DFT results

According to PBE0@PBE, a sheet of CdCl2 [P-4m2] (3 layers) (remark: doubtful: the cell may not be fully relaxed) has a calculated VBM–CBM gap of 5.34 eV. In the lab, bulk CdCl2 (phase not stated) shows a band gap of 6.7 eV (35 K, approximate, onset of interband transition above exciton peak, reflectance).

At the GLLB-SC level, MoSe2Te6W3 [Pmm2] shows a calculated VBM–CBM gap of 1.01 eV.

According to DFT (PBE), the (100) surface of HfO2 [P42/nmc] (5.3 Å film) has a calculated VBM–CBM gap of 2.70 eV. Experimentally, HfO2 (phase not stated) has a band gap of 5.6 eV (approximate, gate dielectric).

According to PW91, the (100) surface of FeB-type TiSi [Pnma] (9.8 Å film) has a calculated VBM–CBM gap of 0.00 eV. In the lab, bulk TiSi (Pnma) shows a band gap of 0 eV (metallic, no gap).

According to PBE0@PBE, a (010) slab of Ge2N4Si [P21/m] (7.6 Å slab) has a calculated VBM–CBM gap of 2.93 eV.

According to DFT-LDA, SSe2TeW2 [Cm] has a calculated VBM–CBM gap of 0.79 eV.

According to DFT (PBE), ilmenite-type ZnGeO3 [R-3] has a calculated VBM–CBM gap of 2.08 eV.

According to r2SCAN meta-GGA, a thin film exposing the (0001) face of Co2Fe3 (≈8-Å-thick layer, film plane {111} in the underlying cubic frame, outermost Co exchanged for Mn) has a calculated VBM–CBM gap of 0.00 eV.

According to DFT (PBE), B2AlN3 [I-4m2] has a calculated VBM–CBM gap of 3.21 eV.

According to HSE06 hybrid DFT, a (100) slab of Al2As2InP [Imm2] (6.1 Å slab) has a calculated VBM–CBM gap of 1.05 eV.

At the PBE+D3(BJ) level, a sheet of MnBi2Se2Te2 [R-3m] (2 layers) shows a calculated VBM–CBM gap of 0.46 eV.

At the DFT (PBEsol) level, a (10-10) slab of hcp Pt (4.8 Å slab) shows a calculated VBM–CBM gap of 0.00 eV. Experiment gives bulk Pt (Fm-3m) a band gap of 0 eV (a metal, no gap).

At the HSE06+D3(BJ) level, the (10-10) surface of wurtzite BP [P63mc] (11.0 Å film) shows a calculated VBM–CBM gap of 1.26 eV. In the lab, bulk BP (F-43m) shows a band gap of 2.0 eV (300 K).

At the HSE06 hybrid DFT level, a (001) slab of rutile O2Ti (5.9 Å slab) shows a calculated VBM–CBM gap of 4.31 eV. Experiment gives bulk O2Ti (rutile, P42/mnm) a band gap of 3.05 eV (crystalline).

At the DFT (PBE) level, a two-dimensional (2D) nanosheet of MoSeTe [P63mc] (1 monolayer) shows a calculated VBM–CBM gap of 1.33 eV.

According to PBE0@PBE, GeN4Si2 [P21/m] has a calculated VBM–CBM gap of 5.96 eV.

According to WC, a (100) slab of GeHfO4 [Cmmm] (9.8 Å slab) has a calculated VBM–CBM gap of 0.52 eV.

According to DFT (PBE), a (010) slab of GeSiTaTi [Cm] (5.4 Å slab) has a calculated VBM–CBM gap of 0.00 eV.

According to HSE06@PBE, the (11-20) surface of InAlSe3 [R3c] (13.3 Å film) has a calculated VBM–CBM gap of 1.65 eV.

According to DFT-LDA, the (100) surface of NaZn2Ga2 [I4/mmm] (4.0 Å film) has a calculated VBM–CBM gap of 0.00 eV.

At the DFT-LDA level, the (11-20) surface of Mg2AsCl [R3m] (10.9 Å film) shows a calculated VBM–CBM gap of 0.65 eV.

According to r2SCAN meta-GGA, a (100) slab of Cu2Y [Imma] (6.4 Å slab) has a calculated VBM–CBM gap of 0.00 eV. In the lab, bulk Cu2Y (Imma) shows a band gap of 0 eV (a metal, no gap).

At the DFT (PBEsol) level, a (100) slab of LaTe2 [Pma2] (6.8 Å slab) shows a calculated VBM–CBM gap of 0.00 eV.

At the HSEsol level, Al2As2Ga2PSb [Cm] shows a calculated VBM–CBM gap of 1.27 eV.

According to DFT (PBEsol), a (100) slab of Cd2S2SeZn [I-4m2] (4.1 Å slab) has a calculated VBM–CBM gap of 1.95 eV.

At the DFT-LDA level, ordered MnSi0.5Ge0.5 [P21] shows a calculated VBM–CBM gap of 0.00 eV.

According to DFT (PBEsol), a (010) slab of Li2O3Ti [Immm] (5.9 Å slab) has a calculated VBM–CBM gap of 1.18 eV.

According to HSE06@PBE, CuPt-ordered InGaP2 [R3m] has a calculated VBM–CBM gap of 1.21 eV. Experiment gives it a band gap of 1.85 eV (CuPt-ordered, 298 K, ordered alloy, smallest gap observed).

At the HSE06@PBE level, a two-dimensional (2D) nanosheet of alpha-OPb [P4/nmm] (1 monolayer) shows a calculated VBM–CBM gap of 3.63 eV. Experiment gives bulk OPb (P4/nmm) a band gap of 1.94 eV (300 K, optical absorption).

At the r2SCAN meta-GGA level, Al3P2As [Imm2] shows a calculated VBM–CBM gap of 1.83 eV.

According to HSE06 hybrid DFT, a (11-20) slab of ordered AlP0.75As0.25 [R3m] (5.9 Å slab) has a calculated VBM–CBM gap of 0.96 eV.

According to HSE06@PBE, a (110) slab of SSeSn [Imma] (13.5 Å slab) has a calculated VBM–CBM gap of 1.21 eV. In the lab, SSeSn (alloy, P-3m1) shows a band gap of 1.59 eV (nanostructure, diffuse reflectance).